{"formula": "HfZrP2Cl2", "sg": "Pm, No. 6", "case": "ultrathin sheet, 2 layers thick", "xc": "PBE+D3(BJ)", "remark": "doubtful", "ionization potential [eV]": 6.57}
{"formula": "(100)-oriented Ga3PAsSb surface", "sg": "Imm2, No. 44", "case": "10.1-Å-thick slab", "xc": "DFT (r2SCAN)", "ionization potential [eV]": 4.84}
{"formula": "In3GaN4", "sg": "Cm", "case": "(010) surface, 5.2 Å film", "xc": "DFT (PBE)", "ionization potential [eV]": 5.22}
{"formula": "wurtzite CdS", "sg": "P63mc", "case": "(10-10) surface, 18.2 Å film", "experiment": "CdS (P63mc): ionisation energy = 7.21 eV", "xc": "DFT (PBE)", "ionization potential [eV]": 5.96}
{"formula": "(100)-oriented ZrTiO4 surface", "sg": "I-4m2, No. 119", "case": "3.9-Å-thick slab", "xc": "DFT (PBEsol)", "ionization potential [eV]": 7.20}
{"formula": "SnGeBi4Te8", "sg": "C2/m, No. 12", "case": "ultrathin sheet, 2 layers thick", "xc": "rVV10", "ionization potential [eV]": 5.11}
{"formula": "(11-20)-oriented CuPt-ordered InGaSb2 surface", "sg": "R3m, No. 160", "case": "4.5-Å-thick slab", "xc": "DFT (PBEsol)", "ionization potential [eV]": 4.84}
{"formula": "B3As2Sb", "sg": "P3m1", "case": "(11-20) surface, 3.5 Å film", "xc": "HSEsol", "ionization potential [eV]": 5.77}
{"formula": "(10-10)-oriented GaNbC2 surface", "sg": "P63mc, No. 186", "case": "8.9-Å-thick slab", "xc": "DFT (PBE)", "ionization potential [eV]": 3.41}
{"formula": "zinc-blende SiGe", "sg": "F-43m", "case": "(110) surface, 13.8 Å film, hydrogen-capped", "xc": "DFT (LDA)", "ionization potential [eV]": 4.55}
{"formula": "(11-20)-oriented SnGe3 surface", "sg": "R3m, No. 160", "case": "d_slab = 12.7 Å, hydrogen termination", "xc": "DFT (r2SCAN)", "ionization potential [eV]": 4.51}
{"formula": "(110)-oriented MgZnO2 surface", "sg": "P4/mmm, No. 123", "case": "4.3-Å-thick slab", "xc": "DFT (PBE)", "ionization potential [eV]": 4.66}
{"formula": "CrCl3", "case": "ultrathin sheet", "xc": "SCAN", "ionization potential [eV]": 7.50}
{"formula": "2H-WTe2", "sg": "P63/mmc", "case": "sheet, 3 layers", "xc": "vdW-DF-cx", "ionization potential [eV]": 4.77}
{"formula": "C", "sg": "Fd-3m", "case": "(111) surface, 10.3 Å film, hydrogen-capped", "xc": "DFT (LDA)", "ionization potential [eV]": 3.85}
{"formula": "Si3N4", "case": "(0001)-oriented film, ≈7 Å thick, N → Sb substitution at the outermost N sites", "xc": "PW91", "ionization potential [eV]": 5.26}
{"formula": "rutile (TiO2)", "case": "(001) slab, 8.8-Å-thick slab", "experiment": "ionisation energy = 7.36 eV (single crystal, (001) face, photoelectron spectroscopy)", "xc": "DFT (PBE)", "ionization potential [eV]": 6.27}
{"formula": "bulk Janus 3R-MoSSe", "case": "ultrathin sheet, 2 layers thick", "xc": "DFT (r2SCAN)", "remark": "doubtful", "ionization potential [eV]": 5.97}
{"formula": "rock-salt SrTe", "sg": "Fm-3m", "case": "(110) surface, 18.7 Å film", "xc": "HSE06+D3(BJ)", "ionization potential [eV]": 4.63}
{"formula": "SnSSe", "sg": "P3m1, No. 156", "case": "ultrathin sheet, 4 layers thick", "xc": "PBE0@PBE", "remark": "doubtful", "ionization potential [eV]": 7.06}
{"formula": "(101)-oriented rutile GeO2 surface", "case": "9.7-Å-thick slab", "xc": "DFT (PBEsol)", "ionization potential [eV]": 7.42}
{"formula": "GaAlBi2", "sg": "P3m1", "case": "(11-20) surface, 8.9 Å film", "xc": "PBE+D3", "ionization potential [eV]": 4.43}
{"formula": "Bi4S3Te3", "sg": "C2/m, No. 12", "case": "ultrathin sheet, 2 layers thick", "xc": "DFT (LDA)", "ionization potential [eV]": 5.64}
{"formula": "(110)-oriented KNaSe surface", "sg": "F-43m, No. 216", "case": "7.7-Å-thick slab", "xc": "PBE+D3(BJ)", "ionization potential [eV]": 3.59}